DFT results

| Crystal | Symmetry | Case | Functional | Result | experimental value |
|---|---|---|---|---|---|
| MnMgI₄ | R3̄m | - | DFT-HSE06 | calculated least direct gap 3.63 eV | - |
| pyrite-type MgSe₂ | - | - | r2SCAN+rVV10 | static dielectric constant 9.9 | - |
| SnPdLi₂ | F4̄3m | - | DFT-r2SCAN | density 6.21 g/cm³; energy above competing phases -28 meV/atom; states at Fermi level 0.33 per eV per atom | - |
| CaGe2S2 | P-3m1 | - | DFT-r2SCAN | calculated band gap 0.00 eV | - |
| AlIn₃Se₅S | Pm | start: HSE06 | GW (G0W0 from HSE06) | calculated band gap 1.78 eV | - |
| HgBaO₂ | R3̄m | - | r2SCANh | formation energy -1.77 eV per atom | - |
| BiAsO₄ (bismuth(III) arsenate) | I4₁/amd | - | DFT-r2SCAN | mean electron effective mass 1.30 electron masses | - |
| ZnICl | Pna2₁ | - | DFT-r2SCAN | formation energy -1.02 eV per atom | - |
| Zr₄O₂N₃F₃ | P1 | - | r2SCAN+D4 | formation energy -3.10 eV per atom | - |
| cubic disodium sulfide | - | - | the Bethe-Salpeter equation (on r2SCAN's bands) | binding energy of the lowest singlet exciton by the Bethe-Salpeter equation 0.472 eV; height of the first bright exciton above the lowest singlet 0.000 meV; total oscillator strength of the first bright exciton 4.58 per nm³; best-polarised oscillator strength of the first bright exciton 4.6 per nm³; height of the lowest singlet exciton above the lowest triplet 79.5 meV | - |
| MgZr2Tl | P4/mmm | - | DFT-r2SCAN | formation energy -0.02 eV per atom | - |
| PtLiH₂ | R3̄m | - | DFT-PBEsol | phonon-limited resistivity at 300 K along the best direction 3.04 μΩ cm; ratio of the highest to the lowest resistivity by direction 136.03; phonon-limited resistivity at 77 K by Ziman's formula 0.78 μΩ cm; rise of the phonon-limited resistivity with temperature at 300 K 0.364 % per K; Drude lifetime of the electrons at 300 K 34.8 fs; plasma energy in PBEsol 5.56 eV | - |
| Al₂OsTc | P4/mmm | - | DFT-PBEsol | formation energy -0.42 eV per atom | - |
| CsSrPS4 | Pnma | - | r2SCAN+rVV10 | volume 27.8 Å³ per atom | - |
| Y3PaC2H4 | P-3m1 | - | DFT-PBEsol | rise of pressure for each kelvin at fixed volume and 300 K by PBEsol 2.18 MPa/K; absolute value of the mean linear thermal expansion at 300 K by PBEsol 6.4 10⁻⁶/K | - |
| RhMg₂H₇ | R3̄m | - | DFT-r2SCAN | formation energy -0.31 eV per atom | - |
| Be₅Ir₃Si | I4mm | - | DFT-r2SCAN | volume 10.5 Å³ per atom | - |
| AlGa₇ | Pm | wavelength: 633, thickness: 10 | r2SCAN+rVV10 | chroma C* 7; share of sunlight that a flat surface absorbs 32 %; share of daylight that a film 10 nm thick passes 7 %; width of the hyperbolic range of photon energy 0.04 eV | - |
| CsCl-type AgLi | - | - | DFT-PBEsol | resistivity at 300 K 7.2 μΩ cm | - |
| OsLa₂I₂ | R3̄m | - | r2SCAN with spin-orbit coupling | inversion energy by r2SCAN (negative if inverted) 0.33 eV | - |
| PbGa₂InSr | I4̄m2 | - | DFT-r2SCAN | net magnetic moment 0.00 μB per atom | - |
| RhLiCs₂F₆ | Fm3̄m | - | r2SCAN+rVV10 | highest vibration at Γ, without the longitudinal shift 491 cm⁻¹; frequency of the strongest Raman line 491 cm⁻¹; scattering efficiency of the strongest Raman line above 50 cm⁻¹ 74.1 10⁻⁹ per cm and steradian; scattering efficiency of all the Raman lines above 50 cm⁻¹, longitudinal ones aside 152.5 10⁻⁹ per cm and steradian; share of the strongest Raman line in the area of all above 50 cm⁻¹, longitudinal ones aside 49 % | - |
| NO₂Br | Pmmn | - | r2SCAN+D4 | calculated band gap 2.37 eV | - |
| Ag2GeS3 | Cmc21 | - | DFT-HSE06 | calculated least direct gap 1.86 eV; density 4.69 g/cm³; energy above competing phases -8 meV/atom | smallest direct gap = 2.13 eV (powder, UV-vis diffuse reflectance), density = 4.828 g/cm³ (orthorhombic, calculated from lattice parameters, X-ray) |